Computed values

compound, space group, system, lab value, method, remark, result
Mg₃Al₂O₆, "R3m, rhombohedral", -, -, MACE-MPA-0 (machine-learned potential), without LO-TO splitting, highest optical phonon frequency at Γ 645 cm-1
Li₇SbO₆, "R3, rhombohedral", -, -, r²SCAN, -, average electron effective mass 0.69 mₑ
MnHgTe2, R-3m, spins tetrahedral, -, PBEsol, -, ⟨dNN⟩ 2.820 Å
SnGeO4, I-4, -, -, r²SCAN, -, strong-absorption edge at α = 10 × 10⁴ cm⁻¹ 4.138 eV; reflectance at 589 nm 6.926 %; real part of the complex refractive index at 589 nm 1.714; optical constant k at λ = 589 nm 0.000; real part of the complex refractive index at 193 nm 1.346; optical constant k at λ = 193 nm 0.276
γ-InSe, "R3m, rhombohedral", biaxially strained by -2.4% in the (101̄0) plane, "unstrained InSe (rhombohedral, R3m): smallest direct gap 1.35 eV", evGW0@r2SCAN, -, theoretical minimum vertical band gap 1.361 eV
PbSnSeTe, "Pmm2, orthorhombic", biaxially strained by +1.2% in the (001) plane, -, r²SCAN, -, volume 32 Å³/atom
double perovskite Ba2FeMoO6, Fm-3m, "-2.4% biaxial strain in the (110) plane, other dimensions held", "Ba2FeMoO6 (Fm-3m): net moment 0.39 μB/atom (give or take 0.1, with Fe on 1.5% of the Mo sites, at 5 K, by SQUID magnetometry, on a polycrystal)", SOGGA, -, net magnetization 0.4 μ_B/atom
C5H3I2N, Fmm2, -0.75% uniaxial strain along [100], -, rVV10, -, mh* (harmonic average over directions) 0.944 mₑ; E_strained − E_unstrained 0.050 meV per atom; uniaxial stress (tension positive) -0.136 GPa
MgZnPbMnO₆, "R3, rhombohedral", -, -, PBEsol+SOC, -, largest local spin magnetic moment μ_spin 2.693 μB; largest absolute orbital contribution to an atom's magnetic moment 0.027 μB
W₂S₂SeTe, -, nanosheet, -, r2SCAN+rVV10, doubtful: it includes the strain energy of another functional's geometry, E_f -0.6 eV atom⁻¹
ordered TiS₁.₂₅Te₀.₇₅, "Pm, monoclinic", -, -, r2SCAN+rVV10, -, D(E) averaged from about 0.4 eV below to about 0.4 eV above EF 0.353 states/eV per atom
CrFe5Ga2, I4/mmm, -, -, PBEsol, without LO-TO splitting, highest optical phonon frequency at Γ 297 cm-1